Simulation summary

| Compound | Symmetry | Case | Functional | Remark | Result | measured |
|---|---|---|---|---|---|---|
| I2 K1 Tl1 | #164 | - | DFT-PBEsol | - | hole eff. mass (directional harmonic avg.) 1.069 mₑ; polycrystalline shear modulus in the Voigt-Reuss-Hill approximation 5.80 GPa; aggregate Young's modulus Y (VRH) 15.43 GPa; C11 18.85 GPa; C12 12.70 GPa | - |
| Co2 Ru3 | #164 | - | DFT-PBEsol | - | magnetic moment 0.46 μB per atom | - |
| CuNi3Zn4 | I4/mmm | +1.6% biaxial strain in the (001) plane | DFT-r2SCAN | - | mean atomic volume 11.9 Å3/atom | - |
| Ba1 Mn2 Sb2 | #139 | +1.2% uniaxial deformation along [110] | DFT-PBEsol | not the ground state | magnetic moment 1.42 μB per atom | - |
| Bi2 K1 Li1 O6 | #155 | - | DFT-PBEsol | - | calculated band gap Eg 0.25 eV | - |
| Al1 Ga3 N4 | #8 | Cm-type order, 29% pairs of dissimilar atoms | revPBE+D3(BJ) | doubtful: it includes the strain energy of another functional's geometry | formation energy from the elements -0.68 eV/atom | - |
| FePtNi2 | Pmma | -1.2% uniaxial strain along [100] | PET-OMat-S (machine-learned potential) | - | strain energy per atom 1.520 meV atom⁻¹; uniaxial stress (tension positive) -3.332 GPa | - |
| Ba1 Fe2 P2 | #139 | at a pressure of 5 GPa | DFT-PBEsol | - | cell parameter a 3.751 Å; lattice constant c 11.80 Å; crystal density 6.219 g/cm3; mean distance to the closest neighbouring atom 2.386 Å; smallest first-neighbour distance of barium 3.236 Å; d_max from Ba to its first coordination shell 4.047 Å | Ba1 Fe2 P2 (I4/mmm) at ambient pressure: a = 3.844 Å (single crystal, single-crystal X-ray diffraction) |
| PbSnSSe | R3m | - | DFT-HSE06 | - | calculated band gap Eg 0.44 eV | - |
| Ba2 Cu1 Hg1 O4 | #123 | under biaxial strain of +1.6% in the (100) plane | optB88-vdW | - | near-Fermi-level density of states (DOS, window half-width ≈ 0.2 eV) 0.089 states/eV per atom | - |
| K2BiAsSnS6 | P3 | - | HSE06@PBE | - | calculated band gap Eg 1.87 eV | - |
| Au3 Rb1 S2 | #12 | -1.5% uniaxial deformation along [010] | DFT-r2SCAN | - | cell parameter a 19.91 Å; b-axis length 4.360 Å; lattice constant c 8.411 Å; crystal density 7.375 g/cm3; mean distance to the closest neighbouring atom 2.482 Å; smallest first-neighbour distance of sulfur 2.305 Å | - |
| Be2 Cd1 Hg1 S4 | #156 | - | HSE06+D3(BJ) | - | calculated band gap Eg 2.17 eV | - |
| YGaP2 | P3m1 | - | r2SCAN+rVV10 | - | hole eff. mass (directional harmonic avg.) 1.322 mₑ | - |
| arsenopyrite (FeAsS) | - | under biaxial strain of +1% in the (100) plane | DFT-PBEsol | - | mean atomic volume 14.2 Å3/atom | unstrained FeAsS (P21/c): volume = 14.62 Å³/atom (diffraction) |
| Cd3 Hg3 S1 Se5 | #156 | - | PET-OMAD-S (machine-learned potential) | - | polycrystalline shear modulus in the Voigt-Reuss-Hill approximation 13.79 GPa; aggregate Young's modulus Y (VRH) 37.99 GPa; C11 70.75 GPa; C12 45.51 GPa; C13 37.82 GPa; C33 81.86 GPa | - |